Simulation summary

Task: estimate the r2SCAN meta-GGA result for the (116) surface of TiNb7 [I4/mmm].
Answer: workfunction 4.15 eV

Task: estimate the r2SCAN meta-GGA result for the (111) surface of orthorhombic HoMgNi [Cmcm] (no spin).
Answer: γ<sub>surf</sub> 1.12 J/m²

Q: What does r2SCAN+rVV10 give for tetragonal HgZnGe<sub>2</sub>As<sub>4</sub> [I-4]?
A: The total magnetic moment per atom is 0.00 μB/atom.

Q: What does r2SCAN meta-GGA give for orthorhombic Tb<sub>2</sub>PtCu [Pmc2<sub>1</sub>]?
A: The incompressibility is 93 GPa.

Q: What does r2SCAN meta-GGA give for La2Pd3Ga2 [Cmcm]?
A: The total magnetic moment per atom is 0.00 μB/atom.

Q: What does r2SCAN meta-GGA give for tetragonal Pd<sub>2</sub>InAl [P4/mmm]?
A: The ρ is 9.30 g/cm3, the energy relative to competing phases is 14 meV atom⁻¹, the cohesive energy is 4.28 eV per atom and the N(E<sub>F</sub>) is 0.31 per eV per atom.

Task: estimate the r2SCAN meta-GGA result for BaNi3Si2 [C2/m].
Answer: average volume per atom 17.4 A^3/atom

Q: What does DFT-LDA give for monoclinic Ti<sub>5</sub>N<sub>2</sub> [C2/c]?
A: The total magnetic moment per atom is 0.00 μB/atom.

Task: estimate the DD-r2SCANH with spin-orbit coupling result for orthorhombic LaMgGa<sub>3</sub>O<sub>7</sub> [Cmm2].
Answer: DD-r²SCANH direct–fundamental gap difference E<sub>g</sub>,dir − E<sub>g</sub> 0.00 eV

Q: What does r2SCAN+rVV10 give for the (210) surface of cubic Laves phase lanthanum dialuminide?
A: The γ<sub>surf</sub> is 1.39 J/m².

Q: What does r2SCAN+rVV10 give for the (10-2) surface of monoclinic (N<sub>3</sub>S<sub>4</sub>)(NO<sub>3</sub>) [P2<sub>1</sub>/c]?
A: The valence band maximum below the vacuum level is 5.90 eV.

Task: estimate the r2SCAN meta-GGA result for rhombohedral Ta<sub>2</sub>Nb<sub>5</sub>Co<sub>6</sub> [R-3m].
Answer: total magnetic moment per atom 0.00 μB/atom

Q: What does r2SCAN meta-GGA give for orthorhombic LaGaTe<sub>2</sub> [Cmcm]?
A: The ρ is 5.77 g/cm3, the energy relative to competing phases is 41 meV atom⁻¹, the cohesive energy is 4.08 eV per atom and the N(E<sub>F</sub>) is 0.08 per eV per atom.

Q: What does a search for surface states (r2SCAN) give for trigonal Mg<sub>2</sub>CdO<sub>3</sub> [P-3m1]?
A: The semilocal-DFT surface bandgap is 2.54 eV.

Q: What does HSE06 hybrid DFT give for orthorhombic Ba<sub>2</sub>ZnO<sub>3</sub> [Pnma]?
A: The calculated minimum vertical gap between the valence and conduction bands is 4.02 eV.

Task: estimate the r2SCAN meta-GGA result for an interstitial aluminum atom in hexagonal Cr<sub>5</sub>N<sub>6</sub> [P6<sub>3</sub>/mcm] (remark: may include the filling of a band).
Answer: Al binding energy (one added atom) 1.88 eV and single-Al insertion potential 0.63 V

Task: estimate the HSE06 hybrid DFT result for cubic spinel zinc gallate.
Answer: calculated minimum vertical gap between the valence and conduction bands 4.61 eV

Q: What does DD-r2SCANH with spin-orbit coupling give for tetragonal BaSe<sub>2</sub>S [P-42<sub>1</sub>m]?
A: The DD-r²SCANH direct–fundamental gap difference E<sub>g</sub>,dir − E<sub>g</sub> is 0.08 eV.

Task: estimate the r2SCAN meta-GGA result for LaGaAl [I41md].
Answer: transport spin polarization (negative if minority spins dominate) 0.00 %, minimum plasma frequency over all directions 3.61 eV, free-carrier plasma frequency along the direction where it is highest 3.75 eV, resistivity × mean free path (ρλ) 17.4 10⁻¹⁶ Ω m², ρλ figure of merit along the optimum axis 17.3 10⁻¹⁶ Ω m² and product of bulk resistivity and mean free path along the least favourable axis 17.7 10⁻¹⁶ Ω m²

Q: What does r2SCAN meta-GGA give for monoclinic silicon monoselenide [P2<sub>1</sub>/c]?
A: The formation energy is -0.34 eV per atom.

Q: What does r2SCANh give for monoclinic Ba<sub>12</sub>Sr<sub>4</sub>Ti<sub>15</sub>GeO<sub>48</sub> [Cm]?
A: The average volume per atom is 12.6 A^3/atom.

Task: estimate the r2SCAN meta-GGA result for the (001) surface of Hf4TaN4 [I4/m].
Answer: workfunction 2.92 eV

Q: What does r2SCAN meta-GGA give for the (11-20) surface of YCo3Ni2 [P6/mmm]?
A: The γ<sub>surf</sub> is 2.02 J/m².

Task: estimate the r2SCAN meta-GGA result for trirutile Ta<sub>2</sub>VO<sub>6</sub>.
Answer: ρ 8.15 g/cm3, energy relative to competing phases -46 meV atom⁻¹ and cohesive energy 7.15 eV per atom

Task: estimate the HSE06 hybrid DFT result for tetragonal Tl<sub>2</sub>SnSe<sub>5</sub> [I4/mcm].
Answer: calculated band gap 0.92 eV

Q: What does RPBE give for the (11-21) surface of hexagonal ZrMoP [P-62m]?
A: The RPBE-calculated oxygen adsorption energy ΔE_O* is -2.01 eV, the RPBE-calculated sulfur adsorption energy ΔE_S* is -2.88 eV and the RPBE adsorption energy of O relative to that of S is 0.87 eV.

Q: What does HSE06 hybrid DFT give for Ni16Ti7SnO32 [P-43m]?
A: The formation energy is -2.14 eV per atom.

Task: estimate the HSE06 hybrid DFT result for GdIBr2 [C2/m].
Answer: calculated minimum vertical gap between the valence and conduction bands 4.36 eV

Task: estimate the a fit to the RPA's screening (on r2SCAN's bands) result for rhombohedral SiAsTe<sub>3</sub> [R-3].
Answer: screening parameter μ 1.17 Å⁻¹

Task: estimate the r2SCAN, against HSE06's band edges result for an interstitial cadmium atom in delafossite copper aluminum oxide [R-3m].
Answer: donor energy level below the bottom of the conduction band 1.11 eV and depth ΔE of the deepest defect level from the closer of E<sub>c</sub> and E<sub>v</sub> 1.72 eV

Q: What does r2SCAN meta-GGA give for hexagonal Mg<sub>2</sub>Ni?
A: The formation energy is -0.12 eV per atom.
Experiment gives it a formation enthalpy of -39.7 kJ/mol, or -0.137 eV per atom (by calorimetry).

Q: What does RPBE give for the (101) surface of orthorhombic Sc<sub>3</sub>NiGe<sub>2</sub> [Pnma]?
A: The RPBE-calculated hydrogen adsorption energy ΔE_H* is -0.86 eV, the RPBE adsorption energy of OH is -2.37 eV and the H adsorption energy minus OH adsorption energy (RPBE) is 1.51 eV.